DFT results

Compound; Space group; System; experimental value; Theory; Remark; Result
NbW3S8; P-6m2; under biaxial strain of +1.5% in the (0001) plane; -; PBE+D3(BJ); -; volume 18.1 Å³ per atom
MnTiO3; R3c; -; density 4.68 g/cm³ (LiNbO3 structure (MnTiO3-II)), a = 5.205, c = 13.699 Å (II, 298 K); GGA-PBEsol; -; "density 4.820 g/cm3; mean nearest-neighbor separation 1.913 angstrom; cell parameter a 5.103 angstrom; c lattice constant 13.82 angstrom; average distance from the Ti site to its 6 nearest neighbors 1.997 angstrom"
Hf2SnBaO6; Pmm2; +1.6% biaxial strain parallel to (001), zero out-of-plane strain; -; GGA-PBEsol; -; "energy relative to the unstrained structure 7.420 meV per atom; mean in-plane stress σ_∥ (positive = tensile) 5.446 GPa"
Al5Mo; R-3c; -; volume 15.47 Å³/atom (diffraction); GGA-PBE; -; volume 15.5 Å³ per atom
WTiLi2O6; R3; -; -; HSEsol; -; calculated lowest direct band-gap energy E_dir 5.003 eV
Ga6NP3Sb2; P3m1; -; -; SCAN; doubtful; electronic density of states near the Fermi level (within about 0.4 eV) 0.068 states/eV per atom
MoW2O9; Cmmm; +1.6% strain along [001], no Poisson relaxation; -; GGA-PBE; -; calculated energy band gap 0.24 eV
HfZrGe2O8; Pmm2; -; -; PBE+D3(BJ); -; directionally averaged hole effective mass (harmonic mean) 1.470 m₀
Pt2LaGe2; I4/mmm; at 8 gigapascals; -; LDA; -; electronic density of states near the Fermi level (within about 0.2 eV) 0.626 states/eV per atom
Zn4SSe2Te; Pmm2; -1% axial strain in the [100] direction; -; GLLB-SC; -; calculated energy band gap 1.97 eV
cubic perovskite strontium hafnium oxide; -; -; -; MACE-MPA-0 (machine-learned potential); -; relative energy E_rel (reference: P4/mbm structure) 21.72 meV per atom
TiZrGeSi3; C2; -3% biaxial strain parallel to (001), zero out-of-plane strain; -; GGA-PBEsol; -; electronic density of states near the Fermi level (within about 0.2 eV) 0.350 states/eV per atom